Calculated properties

1. C2HfSi in P6_3mc, no. 186: r2SCAN volume 13.1 Å3/atom
2. Ag2F7InV in Imma, no. 74: PBE+U maximum local spin moment 2.560 μB
3. STeW in P-6m2, no. 187: PBE+D3(BJ) bulk modulus B 58 GPa
4. CsTlHfF6 in P3m1: WC single-crystal elastic constant C13 23.91 GPa, single-crystal elastic constant C33 43.10 GPa, single-crystal elastic constant C44 13.22 GPa
5. S3SeSn2 in Ima2, no. 46, +2% biaxial strain in the (001) plane: GLLB-SC (remark: doubtful) directionally averaged hole effective mass (harmonic mean) 0.825 m_0
6. B2NAs in P-4m2, -1.5% uniaxial strain along [001]: PBE strain energy 2.720 meV/atom, applied uniaxial stress (σ > 0 for tension) -5.848 GPa
7. Bi2O6PbTi in R3, no. 146: MACE-MPA-0+D3(BJ) (machine-learned potential) formation energy from the elements -1.90 eV/atom
8. W3S4Se2, sheet: GFN1-xTB (tight binding) me* 0.42 m_0
9. LaRh2Ge2 in I4/mmm: PBEsol volume 18.2 Å3/atom
10. HfReV in Imma, no. 74, +2% uniaxial strain along [100]: PBEsol volume 16.4 Å3/atom
11. SiGe in R-3m, +0.75% biaxial strain in the (0001) plane: optB88-vdW (remark: doubtful: the gap is so narrow that the bands may be inverted) me* 0.04 m_0
12. GeSSe, sheet: r2SCAN calculated minimum direct band gap 0.952 eV
13. hexagonal MoP: vdW-DF-cx formation energy from the elements -0.72 eV/atom
14. O2Si in C2/c, no. 15, +3% uniaxial strain along [001]: non-SCC DFTB (tight binding) volume 14.3 Å3/atom; vs experiment: unstrained O2Si (C2/c): volume = 17.22 Å³/atom (diffraction)
15. As7Co12La2 in P-6, no. 174: PBE formation energy from the elements -0.43 eV/atom
16. skutterudite RhSb3, +1.2% biaxial strain in the (001) plane: revTPSS strain energy 4.646 meV/atom, mean in-plane stress σ∥ (positive = tensile) 2.458 GPa
17. FePdB2 in Amm2, +2.4% biaxial strain in the (001) plane, other dimensions held: PBE density of electronic states g(E) within roughly 0.2 eV on either side of the Fermi level 0.417 states/eV per atom, average band velocity magnitude at EF 3.381 10⁵ m/s, spin polarization around the Fermi energy -23.67 %, maximum local spin moment 1.641 μB, mean in-plane stress σ∥ (positive = tensile) 11.19 GPa
18. WGa2B2 in Imm2, -2.4% biaxial strain in the (100) plane, other dimensions held: PBE (remark: doubtful) density of electronic states g(E) within roughly 0.2 eV on either side of the Fermi level 0.051 states/eV per atom, strain energy 20.06 meV/atom
19. AsGaInSb in R3m, no. 160, -1% biaxial strain in the (0001) plane: PBE volume 30.0 Å3/atom
20. P2S5 in Fdd2, no. 43: r2SCAN formation energy from the elements -0.13 eV/atom; vs experiment: P4S10 (P-1): formation enthalpy = -309.2 kJ/mol (298 K)
21. hexagonal AlO3Y: PBE (remark: doubtful) total energy with respect to the I4/mcm structure 14.67 meV/atom
22. CoGePd in P4/nmm, no. 129: PBEsol formation energy from the elements -0.35 eV/atom
23. BaF6LiNi in P-31c, no. 163: PBE+U maximum local spin moment 2.330 μB
24. As3Ga5P2 in R3m, no. 160, on the lattice of In5P2As3: PBE average nearest-neighbor distance ⟨dNN⟩ 2.608 Å, average of the 4 shortest interatomic distances from the Ga site 2.640 Å
25. LaPt5 in P6/mmm, no. 191, -1.5% biaxial strain in the (0001) plane: PBE strain energy 9.060 meV/atom, mean in-plane stress σ∥ (positive = tensile) -5.185 GPa
26. CoFe in Cmmm, no. 65: PBEsol total magnetic moment per atom 2.13 μB per atom; vs experiment: CoFe (CuZn type, Pm-3m): saturation moment per atom = 2.35 μB (0 K, ordered state)
27. Br6GeRb2Sn in P4/mmm, no. 123: PET-OMAD-S+D3(BJ) (machine-learned potential) bulk modulus B 25 GPa
28. LuYO3 in P3m1, -0.5% uniaxial strain along [11-20]: mBJ calculated VBM–CBM gap 6.04 eV
29. Fe2PdRu in P4/mmm, no. 123, -1.6% uniaxial strain along [100]: PBEsol (remark: doubtful) total magnetic moment per atom 0.00 μB per atom
30. Ruddlesden-Popper O4SnSr2 in I4/mmm, no. 139, +2.4% biaxial strain in the (100) plane, other dimensions held: PBEsol directionally averaged hole effective mass (harmonic mean) 1.355 m_0, mean in-plane stress σ∥ (positive = tensile) 6.492 GPa
31. S5Te3V2W2 in Cm, no. 8, +2.4% biaxial strain in the (100) plane: rev-vdW-DF2 calculated VBM–CBM gap 0.00 eV
32. O6PbSrTi2 in P4/mmm, no. 123: HSE03 calculated minimum direct band gap 3.181 eV